Calculated properties

r2SCAN+rVV10 gives indium metal (I4/mmm, tetragonal) (at 8 GPa) a volume of 22.7 Å3/atom. As measured, In (I4/mmm) at ambient pressure has a volume of 26.02 Å³/atom (diffraction).
PBE+D3 gives ordered Ga0.5Al0.5Bi (P-4m2, tetragonal) (remark: without LO-TO splitting) a highest optical phonon frequency at Γ of 279 cm^-1.
PBE+D4 predicts that γ-Si3N4 (Fd-3m) has a volume of 8.3 Å3/atom. As measured, Si3N4 (P63/m) has a volume of 10.40 Å³/atom (295 K, diffraction).
LDA gives Li3TaNb2O9 (Cmmm, orthorhombic) (remark: doubtful: it includes the strain energy of another functional's geometry) an E_form of -2.85 eV per atom.